formula  space group  case  expt.  functional  result
cesium sodium phosphide (CsNa₂P₁₁)  No. 155  -  -  r2SCAN  formation energy -0.34 eV per atom
CaNiAl2  Cmcm  -  -  r2SCAN  shear modulus 46 GPa; Young's modulus 112 GPa
scandium hafnium tungsten carbide (ScHf₃W₂C₆)  No. 156  -  -  r2SCAN  formation energy -0.70 eV per atom
titanium iridium oxide (Ti₃Ir₂O₁₀)  No. 65  -  -  r2SCAN  shear modulus 107 GPa; Young's modulus 280 GPa
Ag2BeHfTe4  P-42m  -  -  HSE06  formation energy -0.55 eV per atom
thallium strontium oxide (TlSr₄O₅)  No. 87  -  -  r2SCAN  formation energy -2.51 eV per atom
TaTe₂ (tantalum ditelluride)  No. 160  -  TaTe2 (C2/m): volume 26.32 Å³/atom (diffraction)  r²SCAN+D4  volume 28.0 Å³ per atom
CaY₃ZnGaSe₈  No. 31  -  -  derived from HSE06, and from the study of doping limits (r²SCAN+rVV10, against HSE06's band edges)  span between the two doping limits 0.70 eV
lanthanum nickel silicide (LaNiSi)  No. 109  -  -  r2SCAN  formation energy -0.73 eV per atom
Ag4CuCd7In4Se15I  P1  (010) surface  -  r2SCAN  surface energy 0.34 J/m²
CaCdFeGaO₅  No. 19  -  -  r2SCAN  shear modulus 59 GPa; Young's modulus 155 GPa
Nb3Au  P4/nmm  -  -  PBEsol  density 11.36 g/cm³; energy above competing phases 26 meV/atom; states at Fermi level 0.84 per eV per atom
CsRu₄GaAl₂Ge  No. 129  (001) surface  -  r²SCAN+rVV10  work function 2.09 eV
CdPtO₂(OH)₂  No. 15  -  -  r²SCAN+rVV10  shear modulus 29 GPa; Young's modulus 79 GPa
lambda-manganese dioxide  -  -  -  r²SCAN+U  shear modulus 75 GPa; Young's modulus 185 GPa
YHf₂Re₆ intermetallic  No. 194  -  -  r2SCAN  formation energy -0.36 eV per atom
Ca4Bi2S7  R-3m  -  -  HSE06+D3  volume 23.1 Å³ per atom
Zn₂GaPN₄  No. 82  Li substituting for Zn (LiZn)  -  r²SCAN, against HSE06's band edges  defect's deepest level, from the nearer band edge 0.54 eV; defect's acceptor level, above the valence-band top 0.54 eV
MgPdTe  F-43m  -  -  r²SCAN+rVV10  density 6.75 g/cm³; cohesive energy 3.66 eV/atom; states at Fermi level 0.032 per eV per atom
MgO (magnesium oxide)  No. 217  -  MgO (magnesia, Fm-3m): band gap 7.8 eV  r²SCAN0  calculated band gap 6.29 eV
Ra3Mo2O9  R-3c  (01-12) surface, against: GaAs  -  HSE06, as a correction to r²SCAN  ionisation energy by HSE06 6.71 eV; electron affinity by HSE06 2.37 eV
Cu₂AuPS₄  No. 121  -  -  HSE06+D3  net magnetic moment 0.00 μB per atom
neodymium platinum antimonide (NdPtSb)  No. 216  -  -  r2SCAN  density 10.04 g/cm³; energy above competing phases -115 meV/atom
YMn₂B₂C  No. 139  (112) surface  -  r2SCAN  surface energy 1.54 J/m²